Computed values

Ta2RuPd6 (#12) was studied in r2SCAN meta-GGA, where its average volume per atom equals 15.2 Å³ per atom.

Within r2SCAN meta-GGA, VRhPd (#63) is found to have an average volume per atom of 13.9 Å³ per atom.

Within r2SCAN meta-GGA, BiNi2Se3 (P-3m1) is found to have an average volume per atom of 20.1 Å³ per atom.

Within r²SCAN+rVV10, Tl2TbScTe4 (#10) is found to have an average volume per atom of 32.7 Å³ per atom.

C7H6N4S (P-1) was studied in r²SCAN+rVV10, where its average volume per atom equals 10.5 Å³ per atom. In the lab, it shows a volume of 11.13 Å³/atom (100 K, diffraction).

Ti3NbS6 (#148) was studied in r2SCAN meta-GGA, where its average volume per atom equals 18.1 Å³ per atom.

Within r2SCAN meta-GGA, Cu5Cl7 (#2) is found to have an average volume per atom of 20.7 Å³ per atom.

Within r2SCAN meta-GGA, V4RuGa (P4/mmm) is found to have an average volume per atom of 13.6 Å³ per atom.

Within r2SCAN meta-GGA, MnFe7 (#139) is found to have an average volume per atom of 12.2 Å³ per atom.

Within r²SCAN+rVV10, Pd2Se3 (#63) is found to have an average volume per atom of 22.7 Å³ per atom.

Y2Co3Ru (R-3m) was studied in r2SCAN meta-GGA, where its average volume per atom equals 16.2 Å³ per atom.

Within r2SCAN meta-GGA, Zr3IrGa5 (#189) is found to have an average volume per atom of 17.3 Å³ per atom.

Within r2SCAN meta-GGA, LaCu4Au8 (I4/mmm) is found to have an average volume per atom of 17.0 Å³ per atom.

Ru2Zn2Ge (#127) was studied in r2SCAN meta-GGA, where its average volume per atom equals 15.0 Å³ per atom.

Within r²SCAN+rVV10, Rb3La2PuS6 (#12) is found to have an average volume per atom of 29.7 Å³ per atom.

Within r²SCAN+rVV10, C9H9CuIN3 (#2) is found to have an average volume per atom of 10.9 Å³ per atom. As measured, it has a volume of 11.33 Å³/atom (100 K, diffraction).